Simulation summary

1. Mo₄IrRhCo₂ (P4/nmm), superlattice with 2/2 periodicity: HSE06 volume 13 Å3/atom
2. Ge2SeTe, sheet, two layers, turned 180°, Se over a deeper Ge: HSE06 computed VBM–CBM gap 0.0 eV
3. IrPtAl₂ (R3̄m), superlattice with 2/2 periodicity: r2SCAN volumetric mass density 13.12 g/cm3, mean nearest-neighbor separation 2.587 angstrom, lattice parameter along the a axis 4.279 angstrom, unit-cell edge length c 21.14 angstrom, mean separation ⟨d⟩ between iridium and its 8 closest neighbors 2.622 angstrom, mean separation ⟨d⟩ between platinum and its 8 closest neighbors 2.634 angstrom
4. beta-Cr₂N (P3̄1m): HSE06 near-Fermi-level density of states (DOS, window half-width ≈ 0.4 eV) 0.619 states/eV per atom
5. ZrTiCo4 (F-43m): PET-OMat-S (machine-learned potential) longitudinal sound velocity v_l (polycrystalline) 5.619 km s⁻¹, transverse acoustic velocity v_T in polycrystalline form 3.081 km s⁻¹, elastic Debye temperature θ_D 435.1 K
6. Rb₂Pb₂AsBi (P3m1): HSE06 volume 39 Å3/atom
7. A-type Nd₂O₃: WC largest on-site spin moment 2.972 μ_B [expt.: ordered moment 1.87 μB (for Nd, give or take 0.1, at 0.28 K, by neutron diffraction, on a polycrystal)]
8. BSe, 2D form, bilayer, 180° twist, Se on top of B: r2SCAN+D3(BJ) interlayer binding energy of the bilayer 0.287 J/m2
9. NaLiTa₂O₆ (R3), superlattice with 2/2 periodicity: HSE06 volumetric mass density 7.167 g/cm3, mean nearest-neighbor separation 1.980 angstrom, lattice parameter along the a axis 5.340 angstrom, unit-cell edge length c 27.47 angstrom, mean separation ⟨d⟩ between lithium and its 6 closest neighbors 2.247 angstrom, mean separation ⟨d⟩ between sodium and its 6 closest neighbors 2.409 angstrom
10. Cu3Ni3Li2 (R-3m), 1 + 1 superlattice: LDA near-Fermi-level density of states (DOS, window half-width ≈ 0.4 eV) 0.827 states/eV per atom
11. CaCuSb (F4̄3m): PET-OMAD-S (machine-learned potential) volume 22 Å3/atom [expt.: CaCuSb (P63/mmc): volume 23.29 Å³/atom (diffraction)]
12. SnGeTe2, sheet, two layers, parallel, Sn over Te: rev-vdW-DF2 interlayer binding energy of the bilayer 0.200 J/m2
13. Cu3Sn (P63/mmc): PBEsol 589 nm reflectivity 65.65 %, optical constant n at 193 nm 1.214, k at 193 nm 2.140
14. Sc4InGaS2 (P-6m2), 1 + 1 superlattice: SevenNet-l3i5 (machine-learned potential) G_Hill 35.49 GPa, Hill Young's modulus E_H 94.09 GPa, largest normal-mode wavenumber at the simulation cell's Brillouin-zone center 365.6 1/cm, Poisson's ratio ν_H in the Hill approximation 0.326, longitudinal sound velocity v_l (polycrystalline) 5.573 km s⁻¹, transverse acoustic velocity v_T in polycrystalline form 2.835 km s⁻¹
15. W2Ag2CuAl3 (P4mm): PBEsol (remark: doubtful: the average over energy may be far from the value at the Fermi level itself, and can even change the other way) near-Fermi-level density of states (DOS, window half-width ≈ 0.4 eV) 0.601 states/eV per atom
16. Lu₂NAs (R3̄m): OFR2 near-Fermi-level density of states (DOS, window half-width ≈ 0.4 eV) 0.167 states/eV per atom